Calculated properties

[GW (G₀W₀@r²SCAN)] Ag4Zn2SnSiO8 in P1, triclinic, -2.4% (100) biaxial strain: calculated Eg (direct) = 1.480 eV
[PET-OMat-S (machine-learned potential)] CoPt3 in I4/mmm, tetragonal: formation enthalpy = -0.05 eV/atom
[HISS] Co6AlGaSi4 in P6/mmm, hexagonal (remark: doubtful): V/N = 12.5 Å³ per atom
[PBEsol] Ta5In11 in P4mm, tetragonal: formation enthalpy = 0.24 eV/atom
[EAM (force field)] ZrPd5Ag2 in I4/mmm: G_VRH = 30.83 GPa, E_Hill = 85.79 GPa, elastic constant C11 = 150.7 GPa, elastic constant C12 = 122.9 GPa, elastic constant C13 = 121.6 GPa, elastic constant C33 = 150.9 GPa
[PBEsol] CaWMnP2 in I-4m2, tetragonal, under uniaxial strain of -2% in the [100] direction: electronic DOS in a window of about ±0.2 eV centered on the Fermi energy = 0.658 states/eV per atom, degree of spin polarisation around EF = 1.68 %, highest spin moment of any atom = 2.284 μB, E(ε) − E(0) = 1.458 meV/atom, uniaxial stress (tension positive) = -1.326 GPa
[LC-ωPBE] SiSSe in P2_1/c, monoclinic, under uniaxial strain of -2% in the [001] direction: onset energy of strong light absorption (abs. coeff. 10/μm) = 9.230 eV, power reflection coefficient at 589 nm = 9.241 %, 589 nm refractive index = 1.873, imaginary part of the refractive index at 589 nm = 0.000, 193 nm refractive index = 2.072, imaginary part of the refractive index at 193 nm = 0.000
[HSE06] KOsF6 in R-3, rhombohedral: calculated energy gap = 3.56 eV
[r²SCAN+D3(BJ)] C20H10N2 in P-1, triclinic, at 4 GPa (remark: without LO-TO splitting): top zone-centre optical mode = 3268 1/cm
[rMS-RPBEl] La2Pd2Au3 in C2/m, monoclinic (remark: doubtful: it includes the strain energy of another functional's geometry): formation enthalpy = -0.80 eV/atom
[CHGNet 0.3.0 (machine-learned potential)] YCuGe in P-6m2, hexagonal: V/N = 19.4 Å³ per atom
[WC] La2Co3RuGe4 in P-4m2, tetragonal: magnetic moment = 0.11 μB/atom
[PBEsol] Co3Pt2PdNi2 in Pmmm, orthorhombic, under uniaxial strain of -1.2% in the [001] direction: V/N = 12.2 Å³ per atom
[PET-OMat-S (machine-learned potential)] AuCu3-type PuAl3: formation enthalpy = -0.32 eV/atom [lab value: PuAl3 (phase not stated): formation enthalpy -180.8 kJ/mol]
[rVV10] CAsF5N2OSe2 in P21/c: formation enthalpy = -1.02 eV/atom
[PBEsol] Ni5Cu7 in P3m1, trigonal, +2.4% (0001) biaxial strain: V/N = 11.3 Å³ per atom
[OFR2] MnTl12 in Im-3: electronic DOS in a window of about ±0.4 eV centered on the Fermi energy = 0.558 states/eV per atom, degree of spin polarisation around EF = -12.08 %, highest spin moment of any atom = 4.206 μB
[rVV10] C4Se6 in P2_1/c, monoclinic: median photon energy hν for optical transitions = 3.644 eV
[PBEsol] In2GaBNP3 in P1, -1% biaxial strain in the (010) plane: V/N = 17.1 Å³ per atom
[r²SCAN] Pb6SiO8 in F-43m, cubic: V/N = 20.1 Å³ per atom
[PBEsol] V2C in Pnma, orthorhombic: V/N = 10.7 Å³ per atom [lab value: V2C (Pbcn): volume 10.99 Å³/atom (diffraction)]
[r²SCAN] Fe2Mn in P-3m1 (remark: doubtful): orbital moment m_orb of the most strongly magnetic element = 0.048 μB
[PBEsol+DMFT] NbRu2In in Fm-3m, cubic: largest lasting magnetic moment of any d shell in the paramagnetic regime = 0.000 μB, max. d-shell μ_inst = 1.650 μB
[PBEsol] NiTa2Br12 in P-1, triclinic (remark: doubtful): hole effective mass mh* harmonically averaged over directions = 2.472 mₑ
[optB88-vdW] Cs3RhH6 in Fm-3m, cubic (remark: doubtful: it includes the strain energy of another functional's geometry): formation enthalpy = -0.51 eV/atom
[PET-MAD-S 1.6 (machine-learned potential)] Hg2SiTe4 in Aem2, orthorhombic: bulk elastic modulus = 28 GPa
[HSE12s] Sc2CoRh3Sn2 in Fmmm, orthorhombic, under uniaxial strain of +1.5% in the [100] direction: calculated energy gap = 0.00 eV
[RPA@r²SCAN] WB2 in R-3m, rhombohedral: formation enthalpy = -0.32 eV/atom
[r²SCAN] YLuTi2O6 in P-3m1, trigonal: formation enthalpy = -3.51 eV/atom
[r²SCAN] Be3HgZn3Se7 in R3m: hole effective mass mh* harmonically averaged over directions = 0.517 mₑ
[r²SCAN] Pd7Ni2Sn2Sb in P-3m1, trigonal, at 4 GPa: cell parameter a = 4.403 Å, cell parameter along the c axis = 10.83 Å, mass density = 11.15 g/cm³, mean nearest-neighbour (NN) spacing = 2.665 Å, smallest first-neighbour distance of tin = 2.680 Å, longest Sn bond length in the first coordination shell = 3.166 Å
[RPA@r²SCAN] ZrS2O6 in P-3m1: formation enthalpy = -1.97 eV/atom